Calculated properties

lead gallium bromide PbGa2Br8 [C2/m]; HSE06; calculated bandgap: 4.0 eV
zirconium telluride ZrTe [P6_3/mmc]; r2SCAN+rVV10; theoretical density: 7.60 g/cm³; formation energy with respect to competing phases: 55 meV per atom; cohesive energy: 5.26 eV atom⁻¹; DOS at EF: 0.33 per eV per atom
B2 ScZn [Pm-3m]; phonons alone in r2SCAN, at 300 K; mean free path of conduction electrons at 300 K with the r2SCAN meta-GGA: 5.5 nm
In1 O8 P2 Sc1 [I-4m2]; HSE06; calculated min. direct gap: 5.95 eV
ordered Ba0.5Sr0.5Bi3 [Fm-3m]; r2SCAN+rVV10; atomic volume: 32 Å³/atom
cesium rubidium sulfide CsRbS [P4/nmm]; PBEsol; formation energy per atom: -1.0 eV atom⁻¹
Li2CaBeN2 [P-421m]; r²SCAN; atomic volume: 12 Å³/atom
BaCuScTe3 [Cmcm]; derived from a calculation of effective masses (r2SCAN on HSE06+D3's structure, without spin-orbit coupling); contrast in directionality between electrons and holes from r²SCAN: 1.3
Na3 O1 S3 V1 [R3m]; r2SCAN+rVV10; atomic volume: 19 Å³/atom; vs measured: Na3 O1 S3 V1 (Cmc21): volume = 21.18 Å³/atom (diffraction)
ordered Cs2Mg0.5Zn0.5O2 [I222]; r²SCAN; atomic volume: 23 Å³/atom
lanthanum cobalt germanide LaCoGe3 [I4mm]; r²SCAN; theoretical density: 7.43 g/cm³; formation energy with respect to competing phases: -52 meV per atom; cohesive energy: 4.63 eV atom⁻¹; DOS at EF: 0.35 per eV per atom
AlGeP [Imm2]; HSE06; atomic volume: 21 Å³/atom
Al2 In2 O10 Si3 [Fdd2]; HSE06; calculated bandgap: 4.5 eV
radium calcium antimonide RaCaSb [I4/mmm]; PBEsol; theoretical density: 5.66 g/cm³; DOS at EF: 0.38 per eV per atom
SiB2N3 [Imm2]; r²SCAN; formation energy per atom: -1.2 eV atom⁻¹
CsCaTaO4 [P21/m]; r²SCAN; theoretical density: 6.17 g/cm³; formation energy with respect to competing phases: 48 meV per atom; cohesive energy: 6.11 eV atom⁻¹
Cl1 Sc1 Se1 [Pmmn]; HSE06; calculated min. direct gap: 2.39 eV
Bi2 Ca3 O12 Si3 [Ia-3d]; HSE06; calculated min. direct gap: 4.54 eV; calculated band gap with SOC: 3.98 eV
orthorhombic PrBO3; r²SCAN; atomic volume: 12 Å³/atom
copper iridium chloride Cu2IrCl6 [R-3]; optB86b-vdW; total magnetic moment per atom: 0.0 μ_B/atom
Na4ZnPCl3 [P63/mmc]; an independent-particle absorption spectrum (r2SCAN+rVV10, shifted to HSE06's gap); Δn(589 nm): 0.407; RI at 589 nm: 2.12; calculated energy of the absorption threshold above the fundamental gap: 0.03 eV
yttrium copper zinc phosphide YCuZnP2 [P3m1]; r²SCAN; theoretical density: 5.25 g/cm³; formation energy with respect to competing phases: -30 meV per atom; cohesive energy: 4.17 eV atom⁻¹
ordered W0.5Mo0.5SeS [P-6m2]; r2SCAN+D4; total magnetic moment per atom: 0.0 μ_B/atom
scandium lead telluride Sc2PbTe [P-6m2], wavelength: 633, thickness: 10; r2SCAN+rVV10; plasma energy (minimum over polarisation directions): 1.90 eV; reflectivity R(λ = 633 nm): 43 %; plasmonic FOM (−Re ε/Im ε) at 633 nm: 0.00; L* value: 72; a*: -2; b* component in CIE L*a*b* color space: 7